{"compound": "Au2 Bi1 Cu2 Sn1", "space_group": "Cmcm", "method": "r²SCAN", "lattice constant a [Å]": 6.000, "lattice constant b [Å]": 12.78, "lattice constant c [Å]": 6.007, "density [g/cm³]": 12.24, "mean distance to the nearest neighbour [Å]": 2.692}
{"compound": "Ag1 Cu2 Ni3", "space_group": "P3m1", "method": "PBEsol+DMFT", "calculated band gap [eV]": 0.00}
{"compound": "H6 Mn1 Na1 Pb1", "space_group": "F-43m", "method": "PBEsol", "net moment [μB per atom]": 0.22}
{"compound": "Ge3Si4C3", "space_group": "R3m", "system": "+4.5% uniaxial strain along [11-20]", "method": "r²SCAN", "density of states within about 0.2 eV of the Fermi level [states/eV per atom]": 0.096, "energy relative to the unstrained cell [meV/atom]": 14.30, "uniaxial stress, positive in tension [GPa]": 7.068}
{"compound": "Pb3SnS4", "space_group": "Pmm2", "system": "-1.2% uniaxial strain along [010]", "method": "rev-vdW-DF2", "longest distance from Sn to its first shell of neighbours [Å]": 3.235, "mean transverse strain [%]": 0.354}
{"compound": "defect pyrochlore lead metastannate", "system": "at 4 GPa", "method": "PET-MAD-S 1.6 (machine-learned potential)", "volume [Å³ per atom]": 14.6, "expt.": "PbSnO3 (Fd-3m) at ambient pressure: volume 15.39 Å³/atom (diffraction)"}
{"compound": "Mo1 Sb3 W1", "space_group": "Cm", "system": "at 1 GPa", "method": "r²SCAN", "longest distance from W to its first shell of neighbours [Å]": 2.926, "change in volume [%]": -0.865}
{"compound": "2H-copper aluminum oxide", "space_group": "P63/mmc", "system": "+0.5% biaxial strain in the (10-10) plane", "method": "PBEsol+DMFT", "largest lasting moment of a d shell in the paramagnet [μB]": 0.000, "largest instantaneous moment of a d shell [μB]": 0.360}
{"compound": "Ag2 Ge1 Hg1 Se2 Te2", "space_group": "Ama2", "method": "PBEsol", "remark": "doubtful: it relaxed to a cell whose proportions differ from the given one's by over 8%", "density of states within about 0.4 eV of the Fermi level [states/eV per atom]": 0.412, "energy relative to the Fmm2 order [meV/atom]": 66.53}
{"compound": "Co1 Ir1 Pb2", "space_group": "P4/mmm", "method": "WC", "energy of formation [eV per atom]": 0.56}
{"compound": "Sn3Sb", "space_group": "I-42d", "method": "PBEsol", "energy of formation [eV per atom]": -0.02}
{"compound": "IrCoCu2Al6", "space_group": "P3m1", "method": "PET-OMat-S (machine-learned potential)", "remark": "without LO-TO splitting", "top optical phonon [cm⁻¹]": 381}
{"compound": "BaSiAs2O8", "space_group": "C2/m", "method": "BEEF-vdW", "mean electron mass [electron masses]": 0.50}
{"compound": "B2 Ga1 In4 P7", "space_group": "Imm2", "system": "+3% biaxial strain in the (010) plane", "method": "mTASK", "median energy of the optical transitions [eV]": 5.164}
{"compound": "Ge3Sn3Se4Te2", "space_group": "C2/m", "method": "r²SCAN", "density [g/cm³]": 5.859, "mean distance to the nearest neighbour [Å]": 2.835, "lattice constant a [Å]": 13.34, "lattice constant b [Å]": 5.999, "lattice constant c [Å]": 8.481, "β of the conventional cell [°]": 106.9}
{"compound": "manganese aluminum germanide (MnAlGe)", "space_group": "Pmmn", "system": "spins parallel", "method": "HSE06", "density of states within about 0.4 eV of the Fermi level [states/eV per atom]": 0.321, "spin polarisation near the Fermi level [%]": -30.83, "largest spin moment on one atom [μB]": 3.269, "expt.": "MnAlGe (P4/nmm): ordered moment 1.4 μB (powder, for Mn, neutron diffraction)"}